First-principles data

Cr<sub>5</sub>B<sub>3</sub> [I4/mcm]
functional: anisotropic Eliashberg theory in r²SCAN
anisotropic Migdal–Eliashberg critical temperature T<sub>c</sub> calculated with r²SCAN: 4.2 K

Nb<sub>4</sub>SiC<sub>3</sub> MAX phase
functional: anisotropic Eliashberg theory in r²SCAN
anisotropic Migdal–Eliashberg critical temperature T<sub>c</sub> calculated with r²SCAN: 11.0 K

Hf<sub>2</sub>TiNbGa<sub>2</sub> [P-4m2]
functional: anisotropic Eliashberg theory in r²SCAN
anisotropic Migdal–Eliashberg critical temperature T<sub>c</sub> calculated with r²SCAN: 1.7 K

NiPtSi<sub>2</sub> [P2<sub>1</sub>/m]
functional: anisotropic Eliashberg theory in r²SCAN
anisotropic Migdal–Eliashberg critical temperature T<sub>c</sub> calculated with r²SCAN: 0.6 K

Ru<sub>7</sub>B<sub>3</sub> [P6<sub>3</sub>mc]
functional: anisotropic Eliashberg theory in r²SCAN
anisotropic Migdal–Eliashberg critical temperature T<sub>c</sub> calculated with r²SCAN: 11.9 K
experiment: superconducting temperature = 3.3 K (by resistivity and AC susceptibility, on a polycrystal)

MoRu7 [P-6m2]
functional: anisotropic Eliashberg theory in r²SCAN
anisotropic Migdal–Eliashberg critical temperature T<sub>c</sub> calculated with r²SCAN: 2.7 K